Simulation summary

When Mg2Zn3S5 (space group R3m) is calculated with PET-OMAD-S (machine-learned potential), the formation energy per atom is -1.05 eV/atom.

We ran PET-OMat-S+D3(BJ) (machine-learned potential) on InGa2Al2Sb5 (space group R3m, No. 160) and found that its formation energy per atom is -0.05 eV/atom.

We ran DFT (LDA) on CaMgCo4S8 (space group F-43m) and found that its formation energy per atom is -0.85 eV/atom.

When ScIn2Al3N6 (space group Cm, No. 8) is calculated with DFT-PBE, the formation energy per atom is -0.84 eV/atom.

When half-Heusler NiZnSb is calculated with DFT-PBEsol, the formation energy per atom is -0.23 eV/atom.

We ran DFT-PBE on monoclinic HfO2 (space group P21/c, No. 14) (remark: doubtful: it includes the strain energy of another functional's geometry) and found that its formation energy per atom is -3.57 eV/atom. In experiments on HfO2 (P21/c), the formation enthalpy is -1144.7 kJ/mol (monoclinic, 298 K).

When InGaSSe (space group R3m) is calculated with PBE+D3 (remark: doubtful: it includes the strain energy of another functional's geometry), the formation energy per atom is -0.59 eV/atom.

When Cu3SbSe4 (space group I-42m) is calculated with MACE-MPA-0 (machine-learned potential), the formation energy per atom is -0.19 eV/atom. Experiment gives it a formation enthalpy of -178.6 kJ/mol (powder, 298 K, EMF).

We ran DFT-PBEsol on Sc4MgZnO8 (space group F-43m, No. 216) and found that its formation energy per atom is -3.19 eV/atom.

When MgCdZnO3 (space group Cm, No. 8) is calculated with DFT-PBEsol, the formation energy per atom is -1.71 eV/atom.

When RhPtO4 (space group Pmmm, No. 47) is calculated with MACE-MPA-0 (machine-learned potential), the formation energy per atom is -0.78 eV/atom.

We ran rev-vdW-DF2 on a two-dimensional (2D) nanosheet of NbWMoS6 (space group Cm, No. 8) (1 layer) (remark: doubtful: it includes the strain energy of another functional's geometry) and found that its formation energy per atom is -1.05 eV/atom.

We ran SevenNet-0 (machine-learned potential) on Na5ReO6 (space group C2/m) and found that its formation energy per atom is -1.75 eV/atom.

When TiSi3C4 (space group P-43m, No. 215) is calculated with DFT (LDA) (remark: doubtful: it includes the strain energy of another functional's geometry), the formation energy per atom is -0.13 eV/atom.

We ran RPBE on MgCo6Si5Ge (space group P-6m2, No. 187) (remark: doubtful: it includes the strain energy of another functional's geometry) and found that its formation energy per atom is -0.35 eV/atom.

We ran DFT-PBEsol on GaB3Sb3P (space group R3m, No. 160) and found that its formation energy per atom is 0.30 eV/atom.